Simulation summary

## rhombohedral SrIrCuZn in #160, -0.5% uniaxial strain parallel to [1-100]
hybrid DFT (HSE06) results
electronic density of states near the Fermi level (within about 0.2 eV): 0.346 states/eV per atom
mean Fermi velocity ⟨vF⟩: 6.105 10⁵ m/s
E(ε) − E(0): 0.231 meV per atom
σ (uniaxial, tension positive): -0.611 GPa

## tetragonal Sr₃ZnO₄ in #121
SevenNet-0 (machine-learned potential) results
lowest zone-center optical phonon frequency (negative if imaginary): 113.9 cm⁻¹

## Ca2ZnO2Br2 in C2/m
DFT (PBEsol) results
remark: without LO-TO splitting
highest Γ-point phonon frequency: 668 cm⁻¹

## orthorhombic V₄C₃ in #65
GFN1-xTB (tight binding) results
shear modulus (VRH average): 81.89 GPa
Hill Young's modulus EH: 211.8 GPa
Poisson's ratio from the Hill-averaged bulk and shear moduli: 0.293
longitudinal wave speed cL in a polycrystal: 6.918 km s⁻¹
polycrystalline transverse sound velocity: 3.741 km s⁻¹
θD^el: 582.4 K

## hexagonal TiPtSi in #189
DFT (PBEsol) results
enthalpy of formation: -1.03 eV atom⁻¹

## tetragonal ordered In₀.₅Al₀.₂₅Ga₀.₂₅S in #121
DFT (r2SCAN) results
lowest zone-center optical phonon frequency (negative if imaginary): -65.14 cm⁻¹

## tetragonal MgCuZn₂ in #123
HLE17 results
computed VBM–CBM gap: 0.00 eV

## cubic HfAuIn in #216
DFT (LDA) results
remark: doubtful: it includes the strain energy of another functional's geometry
enthalpy of formation: -0.43 eV atom⁻¹

## tetragonal Mg₂AgAlSe₄ in #121
DFT (r2SCAN) results
unit cell dimension a: 5.995 Å
lattice parameter c: 11.34 Å
density: 4.071 g cm⁻³
mean nearest-neighbour distance: 2.473 Å
distance from aluminum to the closest atom in its first coordination shell: 2.393 Å
distance from aluminum to the furthest atom in its first coordination sphere: 2.393 Å

## tetragonal ordered In₀.₅Al₀.₅P₀.₂₅Sb₀.₇₅ in #115
DFT (LDA) results
electron effective mass m*: 0.05 m_0

## tetragonal Fe₂Co₃Pt in #99
SevenNet-0 (machine-learned potential) results
remark: doubtful: it relaxed to a cell whose proportions differ from the given one's by over 8%
cell volume per atom: 11.7 Å3/atom

## monoclinic Ba₂MgIn₃ in #8, at 0.5 gigapascals
DFT (PBEsol) results
lowest zone-center optical phonon frequency (negative if imaginary): 58.84 cm⁻¹

## NbWTiC3 in P3m1
DFT (PBEsol) results
computed VBM–CBM gap: 0.00 eV

## tetragonal AgCuSn in #139
PET-OMAD-S (machine-learned potential) results
C44: 0.66 GPa
Poisson's ratio from the Hill-averaged bulk and shear moduli: 0.445
longitudinal wave speed cL in a polycrystal: 3.336 km s⁻¹
polycrystalline transverse sound velocity: 1.047 km s⁻¹
θD^el: 136.2 K

## tetragonal SrCu₂O₂ in #141, +1% uniaxial strain parallel to [001]
TM results
cell volume per atom: 14.3 Å3/atom

## hexagonal Ir₃Zn in #187
optB86b-vdW results
electronic density of states near the Fermi level (within about 0.2 eV): 0.943 states/eV per atom
mean Fermi velocity ⟨vF⟩: 4.052 10⁵ m/s

## trigonal SnSi₅C₆ in #156
DFT (r2SCAN) results
unit cell dimension a: 3.159 Å
lattice parameter c: 15.59 Å
density: 4.082 g cm⁻³
mean nearest-neighbour distance: 1.896 Å
distance from tin to the closest atom in its first coordination shell: 2.048 Å
distance from tin to the furthest atom in its first coordination sphere: 2.200 Å

## cubic ScRuNiAl in #216
DFT (LDA) results
remark: without LO-TO splitting
highest Γ-point phonon frequency: 315 cm⁻¹

## WRh2Cu in I4/mmm
BEEF-vdW results
enthalpy of formation: -0.13 eV atom⁻¹

## monoclinic ordered Mo₀.₅W₁.₅Ta in #10
MACE-MPA-0 (machine-learned potential) results
bulk elastic modulus: 315 GPa

## trigonal ordered PtSe₁.₇₅S₀.₂₅ in #156
rVV10 results
enthalpy of formation: -0.36 eV atom⁻¹

## cubic ordered Rb₀.₇₅K₀.₂₅H in #221
hybrid DFT (HSE06) results
computed VBM–CBM gap: 3.60 eV

## tetragonal Zn₂GaPN₄ in #82, +3% (001) biaxial strain, out-of-plane dimension fixed
DFT (r2SCAN) results
computed VBM–CBM gap: 2.43 eV

## trigonal YMn₂O₆ in #162
DFT (PBEsol) results
unit cell dimension a: 4.861 Å
lattice parameter c: 4.836 Å
density: 4.946 g cm⁻³
mean nearest-neighbour distance: 1.901 Å

## Pt2AgGa2 in P-3m1
DFT (r2SCAN) results
remark: without LO-TO splitting
highest Γ-point phonon frequency: 203 cm⁻¹

## CsRbNaP in P63mc
SevenNet-l3i5 (machine-learned potential) results
bulk elastic modulus: 15 GPa

## rhombohedral MgSiO₃ in #155, at 8 gigapascals
DFT (r2SCAN) results
remark: without LO-TO splitting
highest Γ-point phonon frequency: 867 cm⁻¹
measured: MgSiO3 (R-3) at ambient pressure: highest zone-centre phonon 802 cm⁻¹ (powder, 293 K, Raman spectroscopy)

## CaRu2SiP in I4mm
PET-OMat-S (machine-learned potential) results
lowest zone-center optical phonon frequency (negative if imaginary): 161.4 cm⁻¹

## monoclinic ordered Ru₅Si₀.₅Ge₀.₅ in #12
HSEsol results
cell volume per atom: 13.1 Å3/atom

## tetragonal Mg₃Pd₂Cu in #123
DFT (LDA) results
cell volume per atom: 14.8 Å3/atom

## Sc3FeRh2 in P4/mmm
DFT (r2SCAN) results
remark: doubtful
cell volume per atom: 16.7 Å3/atom

## stishovite (SiO₂) in #136, -1% uniaxial strain parallel to [100]
DFT (r2SCAN) results
lattice parameter c: 2.677 Å
density: 4.285 g cm⁻³
mean nearest-neighbour distance: 1.762 Å
distance from oxygen to the closest atom in its first coordination shell: 1.762 Å
distance from oxygen to the furthest atom in its first coordination sphere: 1.803 Å
mean ε_trans: 0.271 %
measured: unstrained SiO2 (stishovite, P42/mnm): a = 4.18, c = 2.667 Å, density 4.28 g/cm³ (ambient conditions)